formula	space group	system	functional	remark	result	experiment
monoclinic Al3In3As4P2	Cm	-	PET-MAD-S 1.6 (machine-learned potential)	-	average volume per atom 24.7 Å3/atom	-
trigonal RuCoFeGe	P3m1	P3m1 ordering, 67% unlike pairs	DFT-r2SCAN	-	magnetization M 1.25 μB/atom	RuCoFeGe (F-43m): saturation moment per atom = 1.25 μB (5 K, isothermal magnetisation)
orthorhombic Cu3Ag	Pmmn	-	DFT-r2SCAN	-	formation energy from the elements 0.05 eV/atom	-
COTe	R3m	+2% uniaxial strain along [11-20], other dimensions held	optB88-vdW	doubtful	m_e* 1.04 m₀	-
Pd4In3	R-3	+2.25% uniaxial strain along [1-100]	HSE12s	-	calculated electronic band gap 0.00 eV	-
monoclinic Sc3La3P2As3Sb	Cm	-	rev-vdW-DF2	-	DOS within ~0.4 eV of E_F 0.185 states/eV per atom	-
monoclinic InAlHgSe2Te2	C2	-	DFT-HSE06	-	formation energy from the elements -0.58 eV/atom	-
SrAuO2	C2/m	-1% uniaxial strain along [010]	DFT-PBEsol	-	calculated electronic band gap 1.39 eV	-
orthorhombic Al2Ga3InN6	C222	-3% equibiaxial strain in (001), other strain components zero	DFT-PBEsol	-	total (electronic + ionic) dielectric constant 9.5	-
rhombohedral HfBi2CaO6	R3	-	WC	doubtful: it includes the strain energy of another functional's geometry	formation energy from the elements -2.32 eV/atom	-
NbWMoTe6	P3m1	-	DFT (LDA)	-	calculated electronic band gap 0.00 eV	-
alpha-elemental nitrogen	Pa-3	-	r2SCAN+D3(BJ)	doubtful: the pseudopotential, basis or grid may have caused an error	m_e* 1.72 m₀	-
monoclinic ferric niobate	P2/c	biaxially strained by +2% in the (001) plane	DFT-HSE06	-	calculated electronic band gap 3.16 eV	unstrained FeNbO4 (monoclinic, P2/c): optical gap = 2.04 eV (powder, diffuse reflectance)
tetragonal ordered Cd0.8Zn0.2O	I4	-	DFT-r2SCAN	-	average volume per atom 12.5 Å3/atom	-
spinel V2MgO4	Fd-3m	-	PET-OMat-S (machine-learned potential)	not the ground state	average volume per atom 11.3 Å3/atom	volume = 10.66 Å³/atom (diffraction)
monoclinic MoPO5	C2/c	-	DFT-r2SCAN	-	maximum atom-resolved spin moment 0.946 μ_B	-
AuNi2IO6	R3	-	DFT-PBEsol	-	theoretical density 8.039 g/cc; ⟨d_NN⟩ 1.979 Å; lattice parameter along the a axis 5.315 Å; average distance from the Au site to its 6 nearest neighbors 2.367 Å	-
rhombohedral Rh3CuCa2	R-3m	-	PBEsol+DMFT	-	maximum dynamically screened moment of a d shell in the paramagnetic state 0.177 μ_B; largest instantaneous d-shell magnetic moment 1.128 μ_B; quasi-particle mass in units of the bare band mass 1.297	-
rhombohedral HfAl2BaO6	R-3	-	DFT-PBEsol	-	optical transition energy (median) 10.10 eV	-
rhombohedral Ge2AlTaO6	R-3	-	r2SCAN+rVV10	-	lattice parameter along the a axis 4.955 Å; cell parameter along the c axis 38.86 Å; theoretical density 5.416 g/cc; ⟨d_NN⟩ 1.925 Å	-
monoclinic Au2Rh3IrLa4	Cm	uniaxial strain ε = +0.75% along [100]	HISS+SOC	-	DOS within ~0.2 eV of E_F 0.467 states/eV per atom	-
Mg2MnSe3	Imm2	-	PET-OMat-S (machine-learned potential)	without LO-TO splitting	ω_max(Γ) 275 1/cm	-
monoclinic PtPd2C2	C2	-	DFT-PBEsol	-	formation energy from the elements 0.77 eV/atom	-
orthorhombic ordered Cd0.75Hg0.25S	Amm2	+1.5% equibiaxial strain in (010), other strain components zero	DD-PBE0	-	calculated electronic band gap 1.52 eV	-
cubic dicobalt trioxide	Ia-3	in the Mn2O3 lattice	PBEsol+SOC	-	magnetization M 0.60 μB/atom	-
rhombohedral Ag3Sr	R-3m	-	DFT-r2SCAN	-	formation energy from the elements -0.18 eV/atom	-
TiSiO4	Cmmm	-	DFT-PBEsol	doubtful	total (electronic + ionic) dielectric constant 103.2	Ti0.5Si0.5O2 (alloy): static permittivity = 23 (sol-gel film calcined at 600 C, 0.5 kHz to 13 MHz, approximate)
CuSiPS	R3m	-	DFT-r2SCAN	-	m_e* 0.33 m₀	-
tetragonal HgAgCuSiS4	I-4	-	SCAN	-	calculated direct band gap 0.629 eV	-
Hg2PoTe	P4/mmm	+2% uniaxial strain along [110]	DFT-r2SCAN	-	frequency of the lowest Γ-point optical mode (negative values denote imaginary frequencies) 15.85 1/cm	-
cubic Ga7Ti	Fm-3m	biaxially strained by +0.5% in the (001) plane	DFT-HSE06	-	DOS within ~0.2 eV of E_F 0.486 states/eV per atom; energy relative to the unstrained structure 0.282 meV per atom; mean in-plane stress σ_∥ (positive = tensile) 0.516 GPa	-
cubic SnNi4U	F-43m	-	MACE-MPA-0 (machine-learned potential)	-	formation energy from the elements -0.22 eV/atom	-